We ran DFT (PBE) on HfTiSi2 (space group Pmn21) and found that its lattice parameter a is 3.721 Å, its unit cell dimension b is 6.726 Å, its c is 5.150 Å, its mass density is 7.280 g/cm^3 and its average nearest-neighbor distance ⟨d$_{NN}$⟩ is 2.538 Å. We ran rev-vdW-DF2 on In2PBr (space group P-6m2) and found that its lattice parameter a is 4.185 Å, its c is 18.79 Å, its mass density is 3.968 g/cm^3 and its average nearest-neighbor distance ⟨d$_{NN}$⟩ is 2.730 Å. We ran PBE+U on I6 O18 Rb2 V1 (space group P$\bar{1}$) and found that its lattice parameter a is 7.735 Å, its unit cell dimension b is 7.830 Å and its c is 7.831 Å. Experiment gives Ba2 Bi1 O6 Sb1 (R-3) a = 6.057, c = 14.781 Å (diffraction). We ran DFT (PBE) on Ba2 Bi1 O6 Sb1 (space group R$\bar{3}$) and found that its lattice parameter a is 6.143 Å, its c is 14.84 Å, its mass density is 7.205 g/cm^3 and its average nearest-neighbor distance ⟨d$_{NN}$⟩ is 2.205 Å. When O8 P1 Pb3 V1 (space group R3m) is calculated with rev-vdW-DF2, the lattice parameter a is 5.596 Å, the c is 20.31 Å, the mass density is 7.520 g/cm^3 and the average nearest-neighbor distance ⟨d$_{NN}$⟩ is 1.822 Å. We ran DFT (PBEsol) on Al1 Cd1 S4 Sb1 (space group I$\bar{4}$) (pressure: 3 GPa) and found that its lattice parameter a is 5.385 Å, its c is 10.86 Å, its mass density is 4.106 g/cm^3, its average nearest-neighbor distance ⟨d$_{NN}$⟩ is 2.342 Å, its shortest S–neighbor distance in the first coordination shell is 2.251 Å and its longest center-to-vertex distance in the S coordination polyhedron is 2.629 Å. We ran DFT (PBEsol) on Ir2 Se3 (space group Pbcn) and found that its lattice parameter a is 8.883 Å, its unit cell dimension b is 6.319 Å, its c is 6.446 Å, its mass density is 11.41 g/cm^3, its average nearest-neighbor distance ⟨d$_{NN}$⟩ is 2.447 Å and its shortest Ir–neighbor distance in the first coordination shell is 2.436 Å. Experimentally, SrMgF4 (Cmcm) has a density of 3.9 g/cm³ (X-ray density, X-ray powder diffraction). We ran DFT (PBE) on SrMgF4 (space group Cmc21) and found that its lattice parameter a is 3.975 Å, its unit cell dimension b is 14.79 Å, its c is 5.696 Å, its mass density is 3.727 g/cm^3 and its average nearest-neighbor distance ⟨d$_{NN}$⟩ is 2.076 Å. As measured, Re1 Si1 Ta1 (orthorhombic TiFeSi-type, Ima2) has a = 7.002, b = 11.614, c = 6.605 Å (diffraction, on the paper's own axes). We ran DFT (r2SCAN) on Re1 Si1 Ta1 (space group Ima2) ((100) plane strained biaxially by +1%) and found that its lattice parameter a is 6.902 Å, its unit cell dimension b is 11.63 Å, its c is 6.741 Å, its mass density is 14.55 g/cm^3, its average nearest-neighbor distance ⟨d$_{NN}$⟩ is 2.531 Å and its shortest Re–neighbor distance in the first coordination shell is 2.419 Å. We ran DFT (PBEsol) on Mo2 Ta2 W1 (space group C2/m) ((001) plane strained biaxially by +1%) and found that its lattice parameter a is 13.21 Å, its unit cell dimension b is 4.541 Å, its c is 2.754 Å, its mass density is 14.97 g/cm^3, its average nearest-neighbor distance ⟨d$_{NN}$⟩ is 2.752 Å and its shortest Mo–neighbor distance in the first coordination shell is 2.750 Å. Experimentally, unstrained Mo2N (tetragonal, I41/amd) has a = 4.21, c = 8.06 Å. Experimentally, unstrained Mo2N (β, tetragonal, I41/amd) has a density of 9.3 g/cm³. We ran DFT (PBEsol) on tetragonal Mo$_{2}$N ((001) plane strained biaxially by -3%) and found that its lattice parameter a is 4.089 Å, its c is 8.200 Å, its mass density is 9.974 g/cm^3, its average nearest-neighbor distance ⟨d$_{NN}$⟩ is 2.045 Å, its shortest N–neighbor distance in the first coordination shell is 2.045 Å and its longest center-to-vertex distance in the N coordination polyhedron is 2.107 Å. Measurements on KHg (P-1) find a = 6.59, b = 6.76, c = 7.06 Å (X-ray diffraction, on the paper's own axes). Measurements on unstrained KHg (KHg type, triclinic, P-1) find a density of 5.47 g/cm³. We ran DFT (PBEsol) on KHg (space group P-1) (+3% biaxial strain in the (001) plane) and found that its lattice parameter a is 6.752 Å, its unit cell dimension b is 6.890 Å, its c is 6.895 Å, its mass density is 5.357 g/cm^3, its average nearest-neighbor distance ⟨d$_{NN}$⟩ is 3.262 Å and its shortest K–neighbor distance in the first coordination shell is 3.517 Å. We ran PBE+U on Li1 Mn2 O6 Sb1 (space group P4mm) and found that its lattice parameter a is 5.285 Å and its c is 4.183 Å. When ordered Sn$_{1.5}$Ge$_{0.5}$SiN$_{4}$ (space group Pm) ((001) plane strained biaxially by +3%) is calculated with DFT (PBEsol), the lattice parameter a is 8.375 Å, the unit cell dimension b is 3.266 Å, the c is 8.157 Å, the mass density is 5.098 g/cm^3, the average nearest-neighbor distance ⟨d$_{NN}$⟩ is 1.851 Å and the shortest Sn–neighbor distance in the first coordination shell is 1.982 Å. We ran DFT (PBEsol) on ordered In$_{0.5}$Ga$_{0.25}$Al$_{0.25}$O (space group P$\bar{3}$m1) and found that its lattice parameter a is 2.948 Å, its c is 12.99 Å, its mass density is 6.626 g/cm^3 and its average nearest-neighbor distance ⟨d$_{NN}$⟩ is 2.041 Å. In the lab, MgCo2O4 (Fd-3m) shows a = 8.123 Å (spinel). We ran PBE+U on spinel MgCo$_{2}$O$_{4}$ and found that its lattice parameter a is 8.155 Å. When F6 Mn1 Tl1 V1 (space group P321) is calculated with PBE+U, the lattice parameter a is 9.778 Å and the c is 4.968 Å. When unstrained Te (A8, P3121) is measured, a = 4.45, c = 5.88 Å. When unstrained Te (hexagonal (trigonal symmetry), P3121) is measured, the density is 6.24 g/cm³ (298 K). When trigonal Te (space group P3$_{1}$21) (-1.5% [11$\bar{2}$0] uniaxial strain) is calculated with DFT (PBEsol), the lattice parameter a is 4.310 Å, the c is 5.987 Å, the mass density is 6.665 g/cm^3, the average nearest-neighbor distance ⟨d$_{NN}$⟩ is 2.912 Å, the shortest Te–neighbor distance in the first coordination shell is 2.910 Å and the longest center-to-vertex distance in the Te coordination polyhedron is 2.916 Å. When Si2 Sn1 (space group I$\bar{4}$m2) is calculated with DFT (r2SCAN), the lattice parameter a is 4.107 Å, the c is 17.51 Å, the mass density is 3.932 g/cm^3, the average nearest-neighbor distance ⟨d$_{NN}$⟩ is 2.493 Å, the shortest Sn–neighbor distance in the first coordination shell is 2.568 Å and the longest center-to-vertex distance in the Sn coordination polyhedron is 2.578 Å. When Fe1 Ni1 (tetrataenite, P4/mmm) is measured, the density is 8.28 g/cm³. We ran DFT (PBEsol) on Fe1 Ni1 (space group R$\bar{3}$m) and found that its lattice parameter a is 2.472 Å, its c is 24.51 Å, its mass density is 8.797 g/cm^3 and its average nearest-neighbor distance ⟨d$_{NN}$⟩ is 2.456 Å. When N5 Nb2 Ta1 Ti2 (space group C2/m) ((010) plane strained biaxially by +2%) is calculated with DFT (PBEsol), the lattice parameter a is 10.33 Å, the unit cell dimension b is 2.993 Å, the c is 7.673 Å, the mass density is 8.586 g/cm^3, the average nearest-neighbor distance ⟨d$_{NN}$⟩ is 2.141 Å and the shortest Ti–neighbor distance in the first coordination shell is 2.115 Å. We ran PBE+D3(BJ) on HfTiSn3S5Se5 (space group P3m1) (-1.5% biaxial strain in the (0001) plane) and found that its lattice parameter a is 3.627 Å, its c is 29.67 Å, its mass density is 5.588 g/cm^3, its average nearest-neighbor distance ⟨d$_{NN}$⟩ is 2.587 Å, its shortest Se–neighbor distance in the first coordination shell is 2.664 Å and its longest center-to-vertex distance in the Se coordination polyhedron is 2.677 Å. When CuSn4 (space group Ccce) (-1.5% biaxial strain in the (010) plane) is calculated with DFT (PBE), the lattice parameter a is 6.313 Å, the unit cell dimension b is 12.15 Å, the c is 6.300 Å, the mass density is 7.402 g/cm^3, the average nearest-neighbor distance ⟨d$_{NN}$⟩ is 2.786 Å and the shortest Sn–neighbor distance in the first coordination shell is 2.786 Å. When La1 O7 Sc1 Si2 (space group C2) ((001) plane strained biaxially by -3%) is calculated with DFT (PBE), the lattice parameter a is 6.763 Å, the unit cell dimension b is 8.627 Å, the c is 4.861 Å, the mass density is 4.180 g/cm^3, the average nearest-neighbor distance ⟨d$_{NN}$⟩ is 1.738 Å and the shortest Sc–neighbor distance in the first coordination shell is 2.051 Å. We ran DFT (PBEsol) on ordered Cd$_{0.4}$Hg$_{0.6}$Se$_{0.4}$Te$_{0.6}$ (space group Imm2) ((001) plane strained biaxially by -3%) and found that its lattice parameter a is 4.373 Å, its unit cell dimension b is 4.374 Å, its c is 32.91 Å, its mass density is 7.215 g/cm^3, its average nearest-neighbor distance ⟨d$_{NN}$⟩ is 2.710 Å and its shortest Se–neighbor distance in the first coordination shell is 2.648 Å. When MnFeGe2O6 (space group C2/c) is calculated with PBE+U, the lattice parameter a is 10.01 Å, the unit cell dimension b is 9.424 Å, the c is 5.295 Å and the β (conventional cell) is 102.2 degrees. When Sm2PrMn2Sn2 (space group Cmcm) is calculated with DFT (PBE), the lattice parameter a is 17.45 Å, the unit cell dimension b is 7.010 Å and the c is 5.875 Å. Experimentally, unstrained MgS (Fm-3m) has a density of 2.68 g/cm³ (pycnometry). We ran DFT (PBEsol) on MgS (space group P63mc) (-2% biaxial strain in the (0001) plane) and found that its lattice parameter a is 3.923 Å, its c is 26.47 Å, its mass density is 2.123 g/cm^3, its average nearest-neighbor distance ⟨d$_{NN}$⟩ is 2.425 Å, its shortest Mg–neighbor distance in the first coordination shell is 2.423 Å and its longest center-to-vertex distance in the Mg coordination polyhedron is 2.443 Å. We ran DFT (PBEsol) on Al2 In1 Sb3 (space group P3m1) (-0.5% [0001] uniaxial strain) and found that its lattice parameter a is 4.450 Å, its c is 10.82 Å, its mass density is 4.779 g/cm^3, its average nearest-neighbor distance ⟨d$_{NN}$⟩ is 2.685 Å, its shortest Sb–neighbor distance in the first coordination shell is 2.652 Å and its longest center-to-vertex distance in the Sb coordination polyhedron is 2.808 Å. We ran DFT (PBE) on Al4 Ba1 Hf1 (space group F$\bar{4}$3m) ((111) plane strained biaxially by -1%) and found that its lattice parameter a is 7.959 Å, its mass density is 5.584 g/cm^3, its average nearest-neighbor distance ⟨d$_{NN}$⟩ is 2.953 Å, its shortest Al–neighbor distance in the first coordination shell is 2.785 Å, its longest center-to-vertex distance in the Al coordination polyhedron is 2.855 Å and its relative change in the (111) interplanar spacing is 1.012 %. When O9 Pb3 Ti1 Zr2 (space group Amm2) is calculated with DFT (PBE), the lattice parameter a is 4.093 Å, the unit cell dimension b is 5.819 Å, the c is 17.93 Å, the mass density is 7.747 g/cm^3, the average nearest-neighbor distance ⟨d$_{NN}$⟩ is 2.064 Å and the shortest Zr–neighbor distance in the first coordination shell is 1.995 Å. We ran PBE+U on AgFeZn2F7 (space group Imma) and found that its lattice parameter a is 7.133 Å, its unit cell dimension b is 7.518 Å and its c is 10.76 Å.